crystal & space group & case & measured & theory & remark & V/N [Å³/atom] \\
\hline
TlNO$_{2}$ & P3$_{1}$21 & under biaxial strain of -2.4% in the (0001) plane & - & PBEsol & - & 15.5 \\
CsBe$_{4}$As$_{2}$P & C2/m & - & - & HSE06 & - & 17.8 \\
ZrSnPt$_{3}$Se$_{10}$ & P3m1 & under biaxial strain of +0.8% in the (0001) plane & - & rVV10 & - & 23.8 \\
TiNiGe half-Heusler & - & - & - & r2SCAN & - & 14.8 \\
SrMgZrVO$_{6}$ & F$\bar{4}$3m & - & - & PBEsol & - & 12.2 \\
BaLaFeTaO$_{6}$ & I$\bar{4}$ & ε_[100] = -1.6%, uniaxial & - & PET-OMat-S (machine-learned potential) & - & 13.6 \\
BeO & P42/mnm & -1% uniaxial strain along [100] & unstrained BeO (P42/mnm): volume = 6.97 Å³/atom (diffraction) & PBEsol & - & 7.1 \\
BaZnCd$_{6}$ & P4/mmm & under biaxial strain of +1% in the (110) plane & - & PBEsol & - & 24.8 \\
MnGa$_{4}$ & Im$\bar{3}$m & - & - & MACE-MPA-0 (machine-learned potential) & - & 17.9 \\
MoCo2NiSi5 & Cm & +0.5% uniaxial strain along [001] & - & GFN1-xTB (tight binding) & - & 14.9 \\
TiNb4 & C2/m & -1.6% uniaxial strain along [100] & - & r2SCAN+rVV10 & - & 17.6 \\
C$_{8}$H$_{8}$I$_{4}$ & P2$_{1}$/c & ε_[010] = +1%, uniaxial & - & rVV10 & - & 15.2 \\
Cs4BeAs2 & R-3m & - & - & r2SCAN & - & 43.6 \\
InGa$_{3}$Al$_{4}$As$_{8}$ & R3m & - & - & PBEsol & - & 23.5 \\
HgZn$_{4}$Se$_{2}$Te$_{3}$ & R3m & - & - & HSE06 & - & 27.8 \\
LuVBiO & Pmma & - & - & SevenNet-l3i5 (machine-learned potential) & doubtful: it relaxed to a cell whose proportions differ from the given one's by over 8% & 20.6 \\
Ga3BN3P & Cm & at 3 GPa & - & r2SCAN & - & 11.6 \\
KBiRu2O6 & P4/mmm & - & - & SevenNet-l3i5 (machine-learned potential) & - & 12.5 \\
CsLaGe$_{2}$O$_{6}$ & P4/mmm & - & - & r2SCAN+D3(BJ) & - & 11.9 \\
Al$_{6}$Se$_{5}$S & P3m1 & - & - & r2SCAN+D3(BJ) & - & 24.3 \\
Pb$_{3}$CdSe$_{4}$ & P4/mmm & P4mm-type ordering & - & PBEsol & - & 27.0 \\
MgScAu & P$\bar{6}$2m & - & - & PBEsol & - & 19.7 \\
Ta$_{4}$IrCu$_{3}$ & Pmmm & ε_[010] = +0.75%, uniaxial & - & HSE06 & - & 15.2 \\
LaCoBi$_{2}$ & P4/nmm & - & - & MACE-MPA-0 (machine-learned potential) & - & 26.3 \\
C18H10S4 & P-1 & at 4 GPa & - & PET-OMAD-S+D3(BJ) (machine-learned potential) & - & 9.5 \\
antiperovskite Ba$_{3}$SnO & Pm$\bar{3}$m & under biaxial strain of +1.5% in the (001) plane & unstrained Ba3SnO (Pm-3m): volume = 32.34 Å³/atom (diffraction) & r2SCAN+SOC & - & 33.4 \\
VNi & P4/mmm & - & - & HISS & - & 11.3 \\
In$_{4}$NPAs$_{2}$ & P3m1 & - & - & PET-OMAD-S (machine-learned potential) & - & 24.1 \\
FeGe$_{2}$SeTe$_{2}$ & C2/m & - & - & PBEsol & - & 22.3 \\
IrF$_{4}$ & Fdd2 & under biaxial strain of -1% in the (100) plane & - & MACE-MPA-0 (machine-learned potential) & doubtful: it relaxed to a cell whose proportions differ from the given one's by over 8% & 14.1 \\
Hf$_{8}$Pt & I4/mmm & - & - & SevenNet-l3i5 (machine-learned potential) & - & 21.1 \\
Sc$_{3}$VRu$_{4}$ & R$\bar{3}$m & - & - & SevenNet-0 (machine-learned potential) & - & 15.6 \\